Compound; Space group; Case; Method; Remark; Result; measured
tetragonal V2Sn; I4/mmm; under 6 GPa; DFT-HSE06; -; "DOS near EF (about ±0.2 eV) 0.451 states/eV per atom; ⟨vF⟩ 4.465 10⁵ m/s"; -
Pb7S2Se2Te3; R-3m; -; DFT-r2SCAN; -; computed minimum direct band gap 0.820 eV; -
trigonal PbSiTeO6; P312; fixed PbGeTeO6 cell; DFT-r2SCAN; -; "mean nearest-neighbour distance 1.929 Å; average of the 6 shortest interatomic distances from the Si site 1.828 Å"; -
rhombohedral Si5C2Ge3; R3m; under 2 GPa; DFT (LDA); -; DOS near EF (about ±0.2 eV) 0.149 states/eV per atom; -
hexagonal Ba2MgCl6; P-62m; -; DFT-PBEsol; without LO-TO splitting; highest phonon wavenumber at q = 0 (without LO–TO splitting) 252 cm^-1; -
tetragonal CsRbCaCl4; I4mm; +2.4% isotropic strain within the (001) plane; DFT-r2SCAN; -; average volume per atom 35.9 Å³ per atom; -
tetragonal Au2AlGaS4; I-4; -; r2SCAN+D4; doubtful; "ε∞ (isotropic average) 7.617; orientationally averaged refractive index in the long-wavelength limit 2.760"; -
Sr2LuFeO6; Fm-3m; -; DFT-r2SCAN; not the ground state; magnetization M 0.30 μB per atom; -
cubic RbMgCl3; Pm-3m; +1% isotropic strain within the (110) plane; WC; -; average volume per atom 25.6 Å³ per atom; unstrained RbMgCl3 (P63/mmc): volume = 25.54 Å³/atom (diffraction)
trigonal SrMg2AsP; P-3m1; m/n superlattice, m = 2, n = 2; DFT (LDA); -; electron effective mass m* 0.38 m_e; -
hexagonal ZrS2; P63mc; -4.5% isotropic strain within the (0001) plane; MACE-MPA-0+D3(BJ) (machine-learned potential); -; lowest optical-branch frequency at the BZ center (negative for an imaginary mode) 18.88 cm^-1; -
orthorhombic PbHgSTe; Pmm2; fixed CdHgSTe cell; SOGGA; without LO-TO splitting; highest phonon wavenumber at q = 0 (without LO–TO splitting) 303 cm^-1; -